Calculated properties

compound & space group & system & experiment & theory & result \\
\hline
ZrPdSb & Pnma & gap: HSE06, wavelength: 248, period: 100, width: 30, height: 150 & - & Meep, on PBEsol & wire-grid extinction ratio at 248 nm 31.9 dB; wire-grid transmittance at 248 nm 44 % \\
ScTiNi₂Sn₂ & R3m, rhombohedral & - & - & r²SCAN+rVV10 & density 6.89 g/cm³; energy above competing phases 12 meV/atom; cohesive energy 4.94 eV/atom; states at Fermi level 0.55 per eV per atom \\
barium metaniobate & Pmma, orthorhombic & - & - & DFT (r2SCAN) & net magnetic moment 0.00 μB per atom \\
TaGa₃ & I4/mmm, tetragonal & - & volume 16.05 Å³/atom (diffraction) & vdW-DF-cx & volume 15.5 Å³ per atom \\